{"compound": "S4SiZr", "space_group": "No. 166", "method": "DFT-PBEsol", "volume per atom [A^3/atom]": 17.2}
{"compound": "t-tellurium", "system": "uniaxial strain ε = +3% along [1-100]", "method": "r2SCAN+D3(BJ)", "volume per atom [A^3/atom]": 34.4, "measured": "unstrained Te (P3121): volume 34.00 Å³/atom (diffraction)"}